Calculated properties

| crystal | symmetry | system | functional | remark | result | experiment |
|---|---|---|---|---|---|---|
| Nb1 S2 Se2 W1 | Cm | atomically thin sheet, 1 monolayer | LDA | doubtful | WF 6.02 eV | - |
| Mo3 Re1 Te8 | Pmm2 | Sb_Te center (site 4 of 4), dopant: Sb, 6.25% | r²SCAN | - | electronic DOS in a window of about ±0.4 eV centered on the Fermi energy 0.394 states/eV per atom | - |
| ordered Mg0.25Cd0.75O | Pm-3m | - | r²SCAN | - | GH 62.25 GPa; polycrystalline Young's modulus (Hill) 164.3 GPa; VRH Poisson's ratio 0.320; longitudinal wave speed cL in a polycrystal 5.758 km s⁻¹; S-wave velocity of the polycrystalline material 2.965 km s⁻¹; elastic-constant Debye temperature TD 426.2 K | - |
| alpha-SnO | P4/nmm | atomically thin sheet, 1 monolayer | PBEsol+D3(BJ) | - | calculated energy gap 2.99 eV | SnO (P4/nmm): optical gap = 4.2 eV (nanostructure, 1 layer, electron energy-loss onset) |
| Cr1 N2 Ti1 (110) | P4/mmm | 4.2 Å thick film | GGA-PBE | - | electronic DOS in a window of about ±0.2 eV centered on the Fermi energy 0.405 states/eV per atom; spin polarization ratio near the Fermi energy -5.93 %; highest spin moment of any atom 2.253 μB | - |
| O4 Ti1 Zn2 | P4_322 | Zr_Ti center, sublattice concentration 1/4 | r²SCAN | - | substitution energy E_sub -0.53 eV | - |
| HfTiN2 | P2/m | V substituting for Ti (site 2 of 2), 1 in 6 | WC | - | electronic DOS in a window of about ±0.4 eV centered on the Fermi energy 0.400 states/eV per atom; spin polarization ratio near the Fermi energy -0.30 %; cell spin magnetic moment 1.163 μB; highest spin moment of any atom 1.547 μB | - |
| Co2 P1 (001) | Pnma | 9.8 Å thick film | PBE+rVV10L | - | WF 4.94 eV | - |
| ordered Ge0.25Sn0.75O2 | Immm | P_O center (site 3 of 3), sublattice concentration 1/16 | GGA-PBEsol | - | cell spin magnetic moment 1 μB; highest spin moment of any atom 0.307 μB | - |
| hcp Ni (10-10) | - | 4.2 Å thick film | r²SCAN+rVV10 | - | electronic DOS in a window of about ±0.2 eV centered on the Fermi energy 1.313 states/eV per atom; spin polarization ratio near the Fermi energy -77.97 %; highest spin moment of any atom 0.858 μB | - |
| MgHgO2 | P3m1 | (11-20) surface, 10.1 Å film | GGA-PBEsol | - | specific surface energy 0.56 J/m² | - |
| CdZnSSe | P3m1 | (11-20) surface, 4.1 Å film | r²SCAN | - | electron affinity χ 3.45 eV | - |